crystal & space group & case & method & remark & result & experiment \\
\hline
Ta & No. 229 & - & WC & - & density of electronic states g(E) within roughly 0.4 eV on either side of the Fermi level 1.313 states/eV per atom; unscreened plasma energy averaged over polarisation directions 8.778 eV; orientationally averaged ρλ figure of merit 4.252 10⁻¹⁶ Ω m² & plasma energy 7.2 eV (295 K, Drude fit) \\
scandium platinum silicide Sc$_{2}$Pt$_{3}$Si$_{2}$ & No. 55 & (010) facet, 8.7 Å slab & PBE & - & mean distance to the closest neighbouring atom 2.553 Å; extent of the slab's atomic coordinates along the surface normal 7.198 Å; shortest interatomic distance d$_{min}$ 2.403 Å & - \\
bismuth telluride Bi$_{2}$Te$_{3}$ & - & neutral Te vacancy defect (3-fold site) in a sheet, periodic cell with 35 atoms & PBE & - & CBM depth below vacuum 4.34 eV & - \\
Mg$_{2}$SnSiN$_{4}$ & No. 82 & Cu replacing Mg (site 1 of 2), 1 out of 8 & PBEsol & - & a-axis lattice constant 4.704 Å; lattice parameter c 8.757 Å; average distance from the dopant site to its 4 nearest neighbors 2.080 Å; ΔV$_{atom}$/V$_{atom}$ -0.770 % & - \\
β-HgS & - & (110) facet, 8.3 Å slab & vdW-DF-cx & - & CBM depth below vacuum 4.94 eV & - \\
Ga$_{3}$Al$_{3}$AsSb$_{5}$ & No. 1 & neutral As antisite on the Ga site (next to 1 As and 3 Sb), periodic cell with 24 atoms & LDA & - & average outward movement of the atoms coordinating the defect site 0.119 Å; maximum host-atom displacement 0.146 Å & - \\
Sn2S2SeTe & P3m1 & neutral Se vacancy, 24-atom cell, from the pure elements & PBE+D3(BJ) & - & formation energy 1.41 eV & - \\
cuprite Cu$_{2}$O & - & (111) facet, 12.2 Å slab & PBEsol & - & E$_{surf}$ 0.91 J/m² & - \\
Ti2CuAl & Pmmm & (110) surface, 7.0 Å film & PBE & - & density of electronic states g(E) within roughly 0.2 eV on either side of the Fermi level 1.193 states/eV per atom & - \\
In$_{2}$SeS & No. 160 & 2D sheet, 1L & HSE06@PBE & - & calculated energy band gap 2.50 eV & - \\
PAsO$_{4}$ & No. 62 & 2D sheet, number of layers: 2 & PBEsol+D3(BJ) & - & CBM depth below vacuum 4.05 eV & - \\
In$_{3}$AlGa$_{2}$P$_{3}$As$_{3}$ & No. 8 & - & PBEsol & - & Al–neighbour distance averaged over the 4 closest atoms 2.447 Å; Ga–neighbour distance averaged over the 4 closest atoms 2.446 Å & - \\
Cd$_{2}$SeTe & No. 156 & (11-20) facet, 9.1 Å slab & HSEsol & - & calculated minimum direct band gap 2.196 eV & - \\
magnesium zinc fluoride MgZn$_{3}$F$_{8}$ & No. 71 & - & r²SCAN & - & calculated max. energy gap near E$_{F}$ 4.897 eV; calculated E$_{gap}$ (HOMO-LUMO) 4.897 eV & - \\
LiPbOI & C2/m & - & HSE06@PBE & - & calculated energy band gap 3.26 eV & - \\
Fe$_{2}$SbAsS$_{2}$ & No. 2 & (001) facet, 10.8 Å slab & PBE & doubtful: it includes the strain energy of another functional's geometry & E$_{surf}$ 1.15 J/m² & - \\
strontium titanium oxide SrTiO$_{3}$ & No. 8 & at a (11-20) biaxial strain of +0.75% & HSE03 & - & calculated max. energy gap near E$_{F}$ 3.322 eV; calculated E$_{gap}$ (HOMO-LUMO) 3.322 eV & unstrained SrTiO3 (cubic perovskite, Pm-3m): band gap 3.2 eV \\
AsNbS4 & Cm & - & LDA & - & density of electronic states g(E) within roughly 0.2 eV on either side of the Fermi level 0.176 states/eV per atom & - \\
gallium aluminum nitride GaAlN$_{2}$ & No. 156 & (11-20) facet, 9.4 Å slab & GLLB-SC & - & calculated energy band gap 4.41 eV & - \\
Hf2GaSi & Pmn21 & - & r²SCAN & doubtful: it includes the strain energy of another functional's geometry & heat of formation -0.73 eV/atom & - \\
E-phase TiNiSi & - & Al replacing Si, 1 out of 8 & r²SCAN & doubtful: it includes the strain energy of another functional's geometry & energy of substitution 1.43 eV & - \\
rosiaite (PbSb$_{2}$O$_{6}$) & - & (11-20) facet, 8.1 Å slab & PBE & - & valence band maximum below the vacuum level 7.19 eV & - \\
NiAs-type PtBi & - & (11-20) facet, 6.5 Å slab & PBEsol & doubtful & density of electronic states g(E) within roughly 0.2 eV on either side of the Fermi level 0.531 states/eV per atom & - \\
LaCuOSe & No. 129 & - & PBE+D3 & - & volume 18.1 Å³/atom & volume 18.19 Å³/atom (diffraction) \\